Calculated properties

crystal	space group	system	lab value	method	remark	result
tetragonal SrHfO$_{3}$ (100)	I4/mcm, no. 140	film 5.7 angstroms in thickness	-	PBE	-	electron affinity (EA) 1.59 eV
NiTi$_{2}$	Fm$\bar{3}$m, no. 225	-	NiTi2 (Fd-3m): volume 14.94 Å³/atom (diffraction)	PBEsol	-	volume per atom 16.0 Å³/atom
HfSnS$_{4}$	C2/m, no. 12	isolated sheet, thickness 1 layer	-	LDA	-	ionization potential 6.71 eV
MgPbS2	Pmmn	(010) surface, 14.2 Å film	-	PBE	-	ionization potential 4.67 eV
CsI	Fm-3m	(001) surface, 15.3 Å film	CsI (Pm-3m): electron affinity 0.1 eV	PBE	-	electron affinity (EA) 1.60 eV
CoNi (11$\bar{2}$0)	R$\bar{3}$m, no. 166	film 7.3 angstroms in thickness	-	PBEsol	-	electron work function 4.50 eV
W$_{2}$MoSi$_{6}$ (001)	C222, no. 21	film 6.6 angstroms in thickness	-	LDA	-	electron work function 4.70 eV
orthorhombic CdP$_{2}$ (010)	-	film 11.0 angstroms in thickness	-	PBE+D3(BJ)	doubtful: it includes the strain energy of another functional's geometry	surface energy γ 0.90 J/m²
MgZnTe$_{2}$ (11$\bar{2}$0)	P3m1, no. 156	film 13.4 angstroms in thickness	-	PBEsol	-	electron affinity (EA) 3.72 eV
PtPdSi	F$\bar{4}$3m, no. 216	-	-	PBE	-	unit-cell edge length a 5.734 angstrom
NiFe	R-3m	-	Fe0.5Ni0.5 (alloy, Fm-3m): saturation moment per atom 1.69 μB (experimental value quoted from Swartzendruber et al.)	r2SCAN	-	magnetization M 1.76 μB per atom
Ga$_{2}$ScInO$_{6}$	R3, no. 146	-	-	r2SCAN	-	volume per atom 10.9 Å³/atom
NiZnAl$_{4}$	I422, no. 97	Fe$_{Ni}$ defect, on 1 of 4 sublattice sites	-	PBEsol	-	substitution energy 0.55 eV
osbornite (TiN)	-	Nb$_{Ti}$ defect, Nb doping level: 12.5%	-	r2SCAN	-	N(E) within ~0.4 eV of E$_{F}$ 0.398 states/eV per atom
Au$_{4}$Ag	Immm, no. 71	-	-	PBE	-	volume per atom 17.9 Å³/atom
K4Br3Cl	Im-3m	-	-	PBE+D3	-	theoretical bandgap energy 4.36 eV
L10 PdAu	P4/mmm	-	-	r2SCAN+rVV10	-	compression modulus 183 GPa
TiCo5	R32	-	-	PBE	doubtful	formation energy -0.11 eV per atom
SC16 GaAs	Pa-3	-	-	LDA	-	unit-cell edge length a 6.891 angstrom
Pb$_{5}$Se$_{3}$Te$_{2}$	C2/m, no. 12	-	-	PBEsol	-	unit-cell edge length a 14.63 angstrom; lattice constant b 4.413 angstrom; c lattice constant 10.79 angstrom; D$_{calc}$ 8.369 g/cm3; nearest-neighbor distance averaged over all atoms 3.081 angstrom; conventional unit-cell parameter β 119.5 degrees
InGaAlP3	P3m1	(11-20) surface, 4.0 Å film	-	LDA	doubtful: it includes the strain energy of another functional's geometry	surface energy γ 0.75 J/m²
Cd$_{5}$ZnS$_{3}$Se$_{3}$	P3m1, no. 156	neutral V$_{Se}$ defect (site 2 of 3), 48-atom supercell, referenced to the pure elements	-	PET-OMAD-S (machine-learned potential)	-	defect formation enthalpy ΔH$_{f}$ 2.51 eV
As$_{2}$Se$_{3}$	R$\bar{3}$m, no. 166	-	As2Se3 (amorphous): optical gap 1.77 eV	HSE06	-	theoretical bandgap energy 0.51 eV
TaNb3C4	C2/m	H substituting for C (next to 4 Nb and 2 Ta), 25% H	-	PBE	-	N(E) within ~0.4 eV of E$_{F}$ 0.312 states/eV per atom
SiCO$_{4}$ (110)	C222$_{1}$, no. 20	film 13.5 angstroms in thickness	-	PBE+D3	-	electron affinity (EA) 5.54 eV
Sc$_{2}$MgO$_{4}$	Fd$\bar{3}$m, no. 227	-	-	LDA	-	theoretical bandgap energy 3.89 eV
SnSi3	P3m1	-	-	SCAN	doubtful: it includes the strain energy of another functional's geometry	formation energy 0.18 eV per atom
Li$_{4}$Zn$_{4}$AsP$_{3}$	P$\bar{4}$3m, no. 215	Ag$_{Zn}$ defect, on 1 of 8 sublattice sites	-	r2SCAN	doubtful: it includes the strain energy of another functional's geometry	substitution energy 1.16 eV
In$_{2}$GaSb$_{3}$ (010)	Imm2, no. 44	film 6.8 angstroms in thickness	-	PBE+D3	-	surface energy γ 0.56 J/m²
γ-GaSe	R3m	sheet, 1 layer	-	LDA	doubtful: it includes the strain energy of another functional's geometry	formation energy -0.52 eV per atom
K$_{4}$Mg$_{3}$NiF$_{12}$	Im$\bar{3}$m, no. 229	-	-	optB86b-vdW+U	-	maximum local spin moment 1.842 μB
ZnSiO$_{3}$	Ibam, no. 72	-	-	PBEsol	-	maximum zone-centre vibrational frequency of the computational cell 1106 cm^-1